DFT results

[PW91] GaSe, two-dimensional (2D) nanosheet: calculated smallest direct gap = 1.906 eV
[HSE06@PBE] InGa₅Te₅Se, two-dimensional (2D) nanosheet: calculated band gap = 1.86 eV
[GGA-PBE] SiSbAsO7 (P63), at 5 GPa: hole mass (harmonic mean over directions) = 2.154 m_e
[DFT-LDA] trigonal In₃ScAl₂N₆ (P31m): volume = 13.1 Å³/atom
[r2SCAN meta-GGA] orthorhombic CoAgSn₂ (Pmn2₁): volume = 19.6 Å³/atom
[r2SCAN meta-GGA] orthorhombic CrNbO₄ (Cmmm), AFM, alternating (010) planes: largest spin moment on one atom = 2.412 μB
[r2SCAN meta-GGA] orthorhombic Pb₂ZrTiO₆ (Pmm2), (010) in-plane biaxial strain of +1%: volume = 14.0 Å³/atom
[GGA-PBE] cubic GeC₇ (P-43m), (001) in-plane biaxial strain of +1%: hole mass (harmonic mean over directions) = 0.347 m_e, energy relative to the unstrained cell = 2.489 meV/atom, mean in-plane stress, positive in tension = 7.290 GPa
[HSE06@PBE] paraelectric LiNbO₃ (R-3c), at 10 GPa: calculated band gap = 4.59 eV; vs experiment: LiNbO3 (R3c) at ambient pressure: optical gap = 3.8 eV (single crystal, onset of fundamental absorption, approximate)
[mBJ] cubic CaMnO₃, at 7.5 GPa: calculated band gap = 1.73 eV; vs experiment: CaMnO3 (Pnma) at ambient pressure: band gap = 1.55 eV (onset of optical conductivity)
[DFT-LDA] orthorhombic BaSrTi₂O₆ (Pmm2), at 3 GPa (remark: doubtful): volume = 11.7 Å³/atom
[SevenNet-0 (machine-learned potential)] trigonal PdCuSn₂ (P-3m1): volume = 19.9 Å³/atom